DFT results

DFT (PBEsol) predicts that AlGa<sub>3</sub>BSb<sub>5</sub> (Imm2) has a K<sub>0</sub> of 59 GPa.

HISS gives Na2MnGeS4 (I-4) a magnetic moment of 0.00 μ_B/atom.

PET-MAD-S 1.6 (machine-learned potential) gives IrCoGe<sub>2</sub> (Pmn2<sub>1</sub>) (+1% uniaxial deformation along [010]) (remark: without LO-TO splitting) a highest-frequency Γ mode without LO–TO splitting of 287 1/cm.

HSE06 hybrid DFT predicts that RbKBr2F2 (Cmcm) has a formation enthalpy of -1.87 eV atom⁻¹.

optB88-vdW gives BiKTe<sub>2</sub> (R3m) (pressure: 3 GPa) a calculated band gap of 0.98 eV.

HSEsol+SOC predicts that Al<sub>2</sub>ZnPtCa (I4mm) has an atomic volume of 18.9 A^3/atom.

HISS gives Al<sub>2</sub>CuSc<sub>3</sub> (P4/mmm) a lowest ω<sub>opt</sub>(Γ) (< 0 if imaginary) of 100.4 1/cm.

HSE06 hybrid DFT predicts that YScO3 (Imma) (at 5 GPa) has a calculated band gap of 5.34 eV. As measured, YScO3 (amorphous) has a band gap of 6.0 eV (film).

r2SCAN meta-GGA gives Mo2Ru2CoIrSi6 (Fmm2) a lowest ω<sub>opt</sub>(Γ) (< 0 if imaginary) of 119.8 1/cm.

r2SCAN meta-GGA gives SrRuP (P4/nmm) (-1.6% biaxial strain in the (001) plane) a lattice constant a of 3.955 Å, a c-axis length of 9.201 Å, a mass density of 5.068 g/cm3, a mean NN distance of 2.607 Å, a min. P–1NN distance of 2.316 Å and a distance from P to its farthest first-shell neighbor of 2.316 Å.

MS2 gives ZrSi (zirconium monosilicide) (F-43m) a calculated band gap of 0.22 eV. As measured, ZrSi (phase not stated) has a band gap of 0 eV (metallic, no gap).

r2SCAN meta-GGA gives InAgTiMg (P4mm) a N(E) within ~0.2 eV of E<sub>F</sub> of 0.633 states/eV per atom, an average Fermi velocity of 3.934 10⁵ m/s, a free-carrier plasma energy averaged over all directions of 4.083 eV, an intraband plasma frequency ω<sub>p</sub> (E ∥ ab) of 3.974 eV, a free-carrier plasma energy in the c direction of 4.294 eV and a ρ × λ (directional average) of 13.59 10⁻¹⁶ Ω m².

r2SCAN meta-GGA gives CdZn<sub>3</sub> (R-3m) (remark: doubtful) a N(E) within ~0.2 eV of E<sub>F</sub> of 0.331 states/eV per atom and an average Fermi velocity of 10.75 10⁵ m/s.

HSE06+D3(BJ) predicts that ZrSn2Te6 (R-3) (remark: without LO-TO splitting) has a highest-frequency Γ mode without LO–TO splitting of 211 1/cm.

OFR2 gives SrRhF6 (R-3) a largest local spin magnetic moment μ<sub>spin</sub> of 0.693 μ_B.

WC predicts that Ga<sub>3</sub>Ag (P4/mmm) (remark: doubtful) has an average Fermi velocity of 10.12 10⁵ m/s.

r2SCAN meta-GGA gives Cd<sub>2</sub>MgO<sub>3</sub> (P-3m1) (-1.5% (0001) biaxial strain) a strain perpendicular to the (0001) plane of 1.179 %.

optB88-vdW predicts that Cu<sub>2</sub>Ni<sub>3</sub>La (P6/mmm) (+2.4% (0001) biaxial strain) has an atomic volume of 15.6 A^3/atom.

r2SCAN meta-GGA gives Sr<sub>2</sub>NaNSe (P4/mmm) an onset of the high-absorption region (α ≥ 10/μm) of 2.473 eV, a reflectance at 589 nm of 19.58 %, an index of refraction at 589 nm of 2.539, an extinction coefficient at 589 nm of 0.323, an index of refraction at 193 nm of 1.706 and an extinction coefficient at 193 nm of 1.433.

PET-OMAD-S (machine-learned potential) gives AuPdPtHf (I-4m2) (remark: without LO-TO splitting) a highest-frequency Γ mode without LO–TO splitting of 163 1/cm.

r2SCAN meta-GGA predicts that CuPd<sub>3</sub> (I4/mmm) has a lattice constant a of 3.815 Å, a c-axis length of 7.780 Å, a mass density of 11.23 g/cm3 and a mean NN distance of 2.698 Å.

PET-MAD-S 1.6 (machine-learned potential) predicts that AgCuIn<sub>2</sub> (Pm) has an atomic volume of 19.2 A^3/atom.

PET-OMAD-S (machine-learned potential) predicts that IrF<sub>3</sub> (iridium trifluoride) (R-3c) has an atomic volume of 12.1 A^3/atom. In the lab, it shows a volume of 12.13 Å³/atom (diffraction).

MS-PBEl predicts that Ti<sub>2</sub>Se (P6<sub>3</sub>/mmc) has a N(E) within ~0.2 eV of E<sub>F</sub> of 0.645 states/eV per atom.